DFT results

GGA-PBEsol run on tetragonal Ti4VGa5 (space group No. 123) finished: bulk modulus = 136 GPa
PBEsol+D3(BJ) run on orthorhombic Ag2GeS2Te (0 1 0) (space group No. 44), 17.8 Å thin film finished: electron affinity = 4.85 eV
r²SCAN run on tetragonal PtPd9Au2 (space group No. 123), neutral Pd-site vacancy (site 3 of 4), 24-atom host supercell finished: density of states within about 0.4 eV of the Fermi level = 1.422 states/eV per atom
r2SCAN+rVV10 run on orthorhombic lead tetroxide (Pb3O4) (space group No. 55), substitutional Ir impurity at the Pb site (site 1 of 2), 1/12 substitution finished: substitution energy = 0.60 eV
HSEsol run on tetragonal Pt3AuZn2 (space group No. 123), neutral interstitial O atom, 24-atom host supercell finished: density of states within about 0.4 eV of the Fermi level = 0.268 states/eV per atom
HSE run on tetragonal thallium gallium selenide (TlGaSe2) (space group No. 140), (1 0 0) facet, 15.9 Å thin film finished: computed band gap = 1.28 eV; vs observed: bulk TlGaSe2 (monoclinic, C2/c): band gap 1.95 eV (indirect)
MACE-MPA-0 (machine-learned potential) run on Mg3Au2In3Ge (space group Cm) finished: shear modulus (Hill average) = 7.96 GPa, Young's modulus (Hill average) = 22.66 GPa, highest zone-centre vibration of the computed cell = 223.7 cm⁻¹, Poisson's ratio (Hill average) = 0.423, longitudinal speed of sound in a polycrystal = 2.854 km/s, transverse speed of sound in a polycrystal = 1.043 km/s
r2SCAN+rVV10 run on tetragonal ZrNi2Cu (space group No. 139) finished: formation energy = -0.30 eV per atom
r²SCAN run on rhombohedral Ni3Si4 (space group No. 166), substitutional Sn impurity at the Si site (6-fold site), 1/16 substitution finished: lattice constant a = 3.643 Å, lattice constant c = 23.85 Å, mean distance from the doped site to its 6 nearest neighbours = 2.569 Å, change in volume per atom = 2.214 %
GGA-PBEsol run on monoclinic Ag4AuSn (space group No. 12) finished: density of states within about 0.4 eV of the Fermi level = 0.280 states/eV per atom, energy of mixing from Ag5Sn and Au5Sn in the C2/m structure = -21.48 meV/atom
r²SCAN run on tetragonal La2Ag4ZnGa3 (space group No. 115), neutral Ga-on-Ag antisite defect (site 1 of 3), 30-atom cell, chemical potentials of the pure elements finished: formation energy = -0.73 eV
EAM (force field) run on orthorhombic Fe4PdNi7 (space group No. 65) finished: shear modulus (Hill average) = 52.50 GPa, Young's modulus (Hill average) = 140.6 GPa, highest zone-centre vibration of the computed cell = 297.1 cm⁻¹, energy of mixing from Fe5Ni7 and Pd5Ni7 in the Cmmm structure = 1.646 meV/atom, Poisson's ratio (Hill average) = 0.339, longitudinal speed of sound in a polycrystal = 4.923 km/s
HSE run on Cu2CdSnTe4 (space group I-42m), Zn substituting for Cd, 1 in 4 finished: computed gap between filled and empty levels = 0.632 eV
GGA-PBEsol run on tetragonal Ca2PdH4 (space group No. 139) finished: elastic constant C13 = 29.84 GPa, elastic constant C33 = 104.0 GPa, elastic constant C44 = 27.98 GPa, Poisson's ratio (Hill average) = 0.242, longitudinal speed of sound in a polycrystal = 5.062 km/s, transverse speed of sound in a polycrystal = 2.955 km/s
r²SCAN run on hexagonal CmCl3 (0001) (space group No. 176), 4.1 Å thin film finished: largest spin moment on one atom = 6.707 μB
GGA-PBEsol run on PtZnIn (space group F-43m), (110) surface, 4.3 Å film finished: work function = 4.47 eV
HSE run on Ag6Al, film, in (101) orientation,, approximately 9 Å thick, {771} in cubic notation, with copper replacing the outermost silver finished: computed band gap = 0.00 eV
HSE run on InSnAu4Sb2Bi4 (space group Pm) (remark: doubtful: this method may have relaxed the cell to another structure than the given one) finished: density of states within about 0.4 eV of the Fermi level = 0.343 states/eV per atom
TM run on tetragonal ordered Ga0.25Al0.75N (space group No. 115), substitutional Hg impurity at the Al site (site 2 of 2), 1/24 substitution finished: computed widest gap near the Fermi level = 2.578 eV, computed gap between filled and empty levels = 0.038 eV; vs observed: Ga0.25Al0.75N (alloy, wurtzite, P63mc): band gap 5.25 eV (film, 300 K, deep-UV photoluminescence)
evGW@r2SCAN run on trigonal In3AlGa2As3Sb3 (space group No. 157) finished: computed band gap = 0.50 eV
GGA-PBEsol run on AcGaF6 (space group R-3m), (11-20) surface, 7.1 Å film finished: surface energy = 0.28 J/m²
HSE run on rhombohedral K2PbCr2O8 (space group No. 166), neutral O-site vacancy (site 1 of 2), 26-atom host supercell (remark: doubtful: the cell's symmetry or starting geometry may have kept it from a lower structure) finished: computed widest gap near the Fermi level = 1.651 eV, computed gap between filled and empty levels = 0.000 eV
HSE run on tetragonal La2Rh3NiAs4 (space group No. 115), substitutional Ge impurity at the As site (site 3 of 3), with 12.5% germanium (remark: doubtful: differences from other cells or methods may come from unequal k-meshes, smearings or other settings) finished: density of states within about 0.4 eV of the Fermi level = 0.411 states/eV per atom
r²SCAN run on tetragonal Ti3CuZn2 (1 1 0) (space group No. 123), 5.9 Å thin film finished: density of states within about 0.2 eV of the Fermi level = 1.246 states/eV per atom
HISS run on tetragonal Si7C (1 0 0) (space group No. 121), 5.2 Å thin film finished: electron affinity = 4.10 eV
r²SCAN run on hexagonal Y3PtIn3Sn2 (10-10) (space group No. 189), 19.5 Å thin film finished: density of states within about 0.2 eV of the Fermi level = 0.388 states/eV per atom
r2SCAN+rVV10 run on Zn6SSe5 (space group Pmm2), Fe substituting for Zn (site 3 of 4), 1 in 24 (remark: doubtful: it includes the strain energy of another functional's geometry) finished: substitution energy = 1.26 eV
PET-OMat-S (machine-learned potential) run on ScAl2B6 (space group P6/mmm), neutral Al-on-B antisite, 54-atom cell, from the pure elements finished: formation energy = 4.07 eV
r²SCAN run on FePt3Cu2 (space group Cmmm), (010) surface, 17.5 Å film finished: surface energy = 2.10 J/m²
OFR2 run on trigonal Y6CoSn2 (space group No. 157) finished: density of states within about 0.4 eV of the Fermi level = 1.225 states/eV per atom
r²SCAN run on tetragonal distrontium stannate (Sr2SnO4) (space group No. 138), substitutional Zn impurity at the Sn site, 1/4 substitution finished: lattice constant a = 5.710 Å, lattice constant c = 12.55 Å, mean distance from the doped site to its 6 nearest neighbours = 2.023 Å, change in volume per atom = -1.806 %
mBEEF run on monoclinic InGa5N4As2 (space group No. 8), neutral N-site vacancy (site 2 of 4), 36-atom host supercell finished: density of states within about 0.4 eV of the Fermi level = 0.115 states/eV per atom